Crystal	Symmetry	System	Functional	Remark	Result	measured
SiTi	Cmmm	(100) face, 3.6 Å thick film	PBEsol	doubtful	density of states N(E) averaged over approximately E<sub>F</sub> ± 0.2 eV 0.988 states/eV per atom	-
KNi<sub>2</sub>Se<sub>2</sub>	I4/mmm	-	WC	-	density of states N(E) averaged over approximately E<sub>F</sub> ± 0.2 eV 1.190 states/eV per atom	-
NiPd	C2/m	(001) face, 8.6 Å thick film	LDA	-	density of states N(E) averaged over approximately E<sub>F</sub> ± 0.2 eV 1.594 states/eV per atom; DOS spin polarization near E<sub>F</sub> -76.25 %; maximum spin magnetic moment on a single atom 0.807 Bohr magnetons	-
SSe<sub>3</sub>Ta<sub>2</sub>	Pm	-	rev-vdW-DF2	-	density of states N(E) averaged over approximately E<sub>F</sub> ± 0.2 eV 0.704 states/eV per atom	-
AsFe<sub>2</sub>	P4/nmm	-	PBE	-	density of states N(E) averaged over approximately E<sub>F</sub> ± 0.2 eV 0.977 states/eV per atom; DOS spin polarization near E<sub>F</sub> -74.40 %; maximum spin magnetic moment on a single atom 2.182 Bohr magnetons	ordered moment 1.28 μB (for Fe, neutron diffraction)
hexagonal NbSi<sub>2</sub>	-	(0001) face, 4.4 Å thick film	PBEsol	-	density of states N(E) averaged over approximately E<sub>F</sub> ± 0.2 eV 0.563 states/eV per atom	-
AuGaZn	-	(10-10)-oriented slab, slab thickness of about 12 Å, indexed in the ordered cell, Au atoms nearest the surface replaced with Hg	PBEsol	-	density of states N(E) averaged over approximately E<sub>F</sub> ± 0.2 eV 0.354 states/eV per atom	-
bcc Cr	-	(111) face, 4.9 Å thick film	LDA (VWN)	-	density of states N(E) averaged over approximately E<sub>F</sub> ± 0.2 eV 1.355 states/eV per atom	-
B1 InN	-	(001) face, 20.9 Å thick film	WC	-	density of states N(E) averaged over approximately E<sub>F</sub> ± 0.2 eV 0.047 states/eV per atom	-
PdPt	I4<sub>1</sub>/amd	(110) face, 5.6 Å thick film	rev-vdW-DF2	-	density of states N(E) averaged over approximately E<sub>F</sub> ± 0.2 eV 2.306 states/eV per atom	-
NiRu<sub>3</sub>	Cmc2<sub>1</sub>	(110) face, 4.5 Å thick film	r2SCAN	-	density of states N(E) averaged over approximately E<sub>F</sub> ± 0.2 eV 1.492 states/eV per atom	-
3R-S<sub>2</sub>Ta	-	-	PBE+rVV10L	-	density of states N(E) averaged over approximately E<sub>F</sub> ± 0.2 eV 0.739 states/eV per atom; Fermi-surface average of v<sub>F</sub> 2.711 10⁵ m/s	-
CoCu	P-6m2	(11-20) surface, 4.9 Å film	PBE	-	density of states N(E) averaged over approximately E<sub>F</sub> ± 0.2 eV 1.098 states/eV per atom; DOS spin polarization near E<sub>F</sub> -65.20 %; maximum spin magnetic moment on a single atom 1.834 Bohr magnetons	-
C<sub>3</sub>Hf<sub>2</sub>Zr	P-3m1	(10-10) face, 8.5 Å thick film	PBEsol	-	density of states N(E) averaged over approximately E<sub>F</sub> ± 0.2 eV 0.640 states/eV per atom	-
CaSi<sub>2</sub>	-	(11-20)-oriented slab, roughly 8 Å in thickness, outermost Ca sites occupied by Sr	PBE	-	density of states N(E) averaged over approximately E<sub>F</sub> ± 0.2 eV 0.372 states/eV per atom	-
SbSn	I-4m2	(100) face, 12.1 Å thick film	PBE	-	density of states N(E) averaged over approximately E<sub>F</sub> ± 0.2 eV 0.461 states/eV per atom	-